First-principles data

With r2SCAN+rVV10, we obtain for SnCaF6 (Fm-3m, #225) an energy of formation of -3.3 eV/atom.

Calculations on Sr2AuBi (Fm-3m) with the study of doping limits (r2SCAN, against HSE06's band edges) yield a p-type doping limit above the valence-band top of 0.09 eV.

Calculations on beta-PbO (Pbcm) with HSE yield a theoretical least direct gap of 3.06 eV. Experimentally, PbO (P4/nmm) has a smallest direct gap of 2.84 eV (300 K, optical absorption).

Calculations on Ba2GeSe4 (Ama2, #40) with HSE yield a theoretical least direct gap of 2.91 eV and a theoretical band gap with spin-orbit coupling of 2.60 eV.

Calculations on a (100)-oriented Pt5Ca6 surface (Immm, #71) with r²SCAN yield a work function of 2.9 eV.

With r²SCAN, we obtain for TlPd5Mg2 (Pbam, #55) a net moment of 0.0 μB/atom.

With a search for hops corrected in HSE06 (with a learned potential, which alone relaxed some or all structures), we obtain for Mg2AsN3 (Cmc21) (ion: Cu, by: interstitial, directions: 1) a migration barrier for interstitial Cu along the easiest path, by HSE06 of 0.286 eV.

With the study of adsorption in HSE06 (starting from r2SCAN's structures), we obtain for the (11-20) face of MnN (manganese mononitride) (R3m, #160) (slab: large) an adsorption energy of H by HSE06 of -1.31 eV.

Calculations on spinel cobalt ferrite (Fd-3m, #227) with r2SCAN+U yield a net moment of 1.0 μB/atom. Experiment gives it a saturation moment per atom of 0.529 μB (spinel).

With the study of a defect (r2SCAN, against HSE06's band edges), we obtain for a K interstitial (K_i) in ordered CdSe0.25S0.75 (Pmn2_1, #31) a defect's formation energy in mid-gap, under the growth that favours it of 0.78 eV and an interstitial's formation energy in mid-gap, from its element of -0.75 eV.

Calculations on ReV2 (P-3m1, #164) with r²SCAN yield an energy of formation of -0.4 eV/atom.

Calculations on CaIn2O4 (calcium indium oxide) (Pnma, #62) with HSEsol yield a theoretical band gap of 3.6 eV. As measured, it has a band gap of 3.88 eV (orthorhombic, powder, diffuse reflectance).

Calculations on scheelite-type thorium orthogermanate with the study of doping limits (r2SCAN, against HSE06's band edges) yield a n-type doping limit below the conduction-band bottom of 1.36 eV and a p-type doping limit above the valence-band top of 1.43 eV.

With DD-RSH-CAM with spin-orbit coupling, we obtain for SnTi2O6 (P4_2/mnm, #136) a theoretical band gap of 4.2 eV.

Calculations on Ga2HgSe2 (R-3m, #166) with HSE yield a theoretical band gap of 1.7 eV.

Calculations on Sc7La8SbO24 (P-1, #2) with HSE yield a volume of 14 Å³/atom.

Calculations on a (10-1)-oriented NiNb3Si3 surface (C2/m, #12) (spin polarisation off) with GGA-PBEsol yield a work function of 4.2 eV.

Calculations on RhSe2 (rhodium diselenide) (Pnma, #62) with r²SCAN yield a volume of 20 Å³/atom. As measured, RhSe2 (Pa-3) has a volume of 17.84 Å³/atom (diffraction).

Calculations on Al5Sr4Na3 (P6_3/mmc, #194) (face: (0 0 1)) with a learned potential, on slabs that it relaxed and DFT didn't yield a mean surface energy of the equilibrium shape, from slabs that a learned potential relaxed and DFT didn't of 0.42 J/m², a share of the equilibrium shape on its main form of face, from slabs that a learned potential relaxed and DFT didn't of 48 %, a flatness of the equilibrium shape, from slabs that a learned potential relaxed and DFT didn't of 2.06, an elongation of the equilibrium shape, from slabs that a learned potential relaxed and DFT didn't of 1, a sphericity of the equilibrium shape, from slabs that a learned potential relaxed and DFT didn't of 0.85 and a share of the equilibrium shape on {001}, from slabs that a learned potential relaxed and DFT didn't of 48.3 %.

With r²SCAN, we obtain for YPt3Al2 (Imma) an energy of formation of -1.2 eV/atom.

With r²SCAN, we obtain for AlLaBaO4 (P2_12_12_1, #19) an electronic permittivity by r2SCAN of 3.84.

With r²SCAN, we obtain for the (110) face of Mn3Si (trimanganese silicide) (Fm-3m, #225) a work function of 4.7 eV.

Calculations on Sr(PF6)2 (P-4m2) with r2SCAN+rVV10 yield an energy of formation of -3.1 eV/atom.

With r²SCAN, we obtain for InFe7N2 (Fm-3m, #225) a density of 7.78 g/cm³, an energy above competing phases of 80 meV/atom, a cohesive energy of 4.46 eV/atom and a states at Fermi level of 0.68 per eV per atom.